tetragonal ordered Ti0.5Hf0.5O2 [I4_1/a]; PBEsol+SOC (remark: without LO-TO splitting); top zone-centre optical mode: 770 cm-1
rhombohedral Mg2Zn3Se3Te2 [R3m]; MACE-MPA-0+D3(BJ) (machine-learned potential) (remark: without LO-TO splitting); top zone-centre optical mode: 306 cm-1
trigonal Ba3OS2 [P-3m1], uniaxially strained by +0.8% along [1-100]; HSE06 (remark: without LO-TO splitting); top zone-centre optical mode: 302 cm-1
Cu3NbSeTe3 [R3m]; r2SCAN (remark: without LO-TO splitting); top zone-centre optical mode: 300 cm-1
orthorhombic LaYGe2 [Amm2]; PBEsol (remark: without LO-TO splitting); top zone-centre optical mode: 191 cm-1
monoclinic Mg2HfS3O [Cm]; HSE12s (remark: without LO-TO splitting); top zone-centre optical mode: 557 cm-1
tetragonal CuInSiSe4 [I-4]; PBEsol (remark: without LO-TO splitting); top zone-centre optical mode: 411 cm-1
zinc-blende Si0.5Ge0.5, at 3 GPa; r2SCAN (remark: without LO-TO splitting); top zone-centre optical mode: 429 cm-1 [observed: Si0.5Ge0.5 (diamond-type random alloy, Fd-3m): highest zone-centre phonon 490 cm⁻¹ (film, 300 K, Raman scattering)]
tetragonal erbium disilicide; PET-OMat-S (machine-learned potential) (remark: doubtful: it relaxed to a cell whose proportions differ from the given one's by over 8%; without LO-TO splitting); top zone-centre optical mode: 410 cm-1
rutile SnO2 [P42/mnm], +1.2% uniaxial strain along [100]; PBEsol (remark: without LO-TO splitting); top zone-centre optical mode: 729 cm-1 [observed: unstrained SnO2 (rutile, P42/mnm): highest zone-centre phonon 779.2 cm⁻¹ (powder, Raman)]
rhombohedral In6AlAs6Sb [R3m], at 4 GPa; GAM (remark: without LO-TO splitting); top zone-centre optical mode: 353 cm-1
rhombohedral CaCu2Si [R-3m]; PET-MAD-S 1.6 (machine-learned potential) (remark: without LO-TO splitting); top zone-centre optical mode: 358 cm-1